Computed values

Measurements on HgCr2Se4 (Fd-3m) find a = 10.753 Å (cubic). According to BEEF-vdW, HgCr2Se4 (Fd-3m) has a unit-cell parameter a of 11.000 Å.

Experiment gives Ta4AlC3 (P63/mmc) a = 3.1, c = 24.1 Å (α). At the r²SCAN0 level, Ta4AlC3 (P63/mmc) shows a unit-cell parameter a of 3.074 Å and a lattice constant c of 24.526 Å.

When Cr2(SO4)3 (R-3) is measured, a = 8.132, c = 21.943 Å (hexagonal). At the DFT-PBE level, Cr2(SO4)3 (chromic sulphate) (R-3) shows a unit-cell parameter a of 8.241 Å and a lattice constant c of 22.280 Å.

In experiments on Er (P63/mmc), a = 3.559 Å. According to LAK, Er (elemental erbium) (P6_3/mmc) has a unit-cell parameter a of 3.602 Å and a lattice constant c of 5.820 Å.